Lattice constant a: theory against experiment

LuAgSi (P-62m)
- calculated, r²SCAN: 6.909 Å
- experiment: 6.923 Å

ErNiAl (P-62m)
- calculated, GGA-PBEsol: 6.905 Å
- experiment: 6.969 Å (296 K, X-ray diffraction)
- experiment: 6.974 Å (ZrNiAl type)
- experiment: 6.97 Å (polycrystal, powder X-ray diffraction)

MgCo6Ge6 (P6/mmm)
- calculated, GGA-PBE: 5.066 Å
- calculated, GGA-PBEsol: 4.993 Å
- calculated, r²SCAN: 5.018 Å
- experiment: 5.071 Å (diffraction)

Cu2CdGeSe4 (I-42m)
- calculated, GGA-PBE: 5.835 Å
- experiment: 5.748 Å (tetragonal stannite, diffraction)